DFT results

MoB₄ (space group Immm) ((001) plane strained biaxially by -1%) was studied in PBEsol, where its volume equals 8.2 A^3/atom.

Within GFN1-xTB (tight binding), HfSi₃C₄ (space group P3m1) is found to have a volume of 12.5 A^3/atom.

Measurements on unstrained SrKCO3F (P-6m2) find a volume of 16.07 Å³/atom (293 K, diffraction). Within PBEsol, SrKCO₃F (space group P6̄m2) (uniaxially strained by +0.75% along [0001]) is found to have a volume of 16.0 A^3/atom.

MgHf11Si8 (space group P4/m) was studied in PET-OMat-S (machine-learned potential), where its volume equals 18.0 A^3/atom.

Sc₂Ca₂CAs₂ (space group P6̄m2) was studied in PBE, where its volume equals 23.5 A^3/atom.

Within PBE+U, MnVFeO4 (space group C2/c) is found to have a volume of 11.5 A^3/atom.

Within SevenNet-l3i5 (machine-learned potential), MgVPCl (space group P4/mmm) (-1.5% biaxial strain in the (001) plane) (remark: doubtful: it relaxed to a cell whose proportions differ from the given one's by over 8%) is found to have a volume of 18.4 A^3/atom.

CdGePAs (space group R3m) was studied in PET-OMAD-S (machine-learned potential), where its volume equals 24.1 A^3/atom.

Within PET-OMat-S (machine-learned potential), Al2Sc2InN5 (space group C2/m) is found to have a volume of 10.6 A^3/atom.

Experimentally, LiOH (P4/nmm) has a volume of 9.08 Å³/atom (diffraction). LiOH (space group P4/nmm) was studied in PBE+D3(BJ), where its volume equals 8.3 A^3/atom.

Within SevenNet-l3i5 (machine-learned potential), VWC2 (space group P-6m2) is found to have a volume of 11.4 A^3/atom.

Measurements on CoLaO3 (Pm-3m) at ambient pressure find a volume of 11.15 Å³/atom (diffraction). cubic CoLaO₃ (space group Pm3̄m) (under an applied pressure of 2.5 GPa) was studied in PBEsol, where its volume equals 10.8 A^3/atom.

Within PBE+U, Rh₄V₃CaO₁₂ (space group Im3̄) is found to have a volume of 11.0 A^3/atom.

Cd₆S₃Se₂Te (space group P4/mmm) was studied in PBE, where its volume equals 23.2 A^3/atom.

Sr₂BaP₂O₈ (space group R3̄m) was studied in PBE, where its volume equals 13.9 A^3/atom.

In experiments on Ag (Fm-3m), the volume is 16.87 Å³/atom (diffraction). Within EAM (force field), Ag (space group R3̄m) is found to have a volume of 17.2 A^3/atom.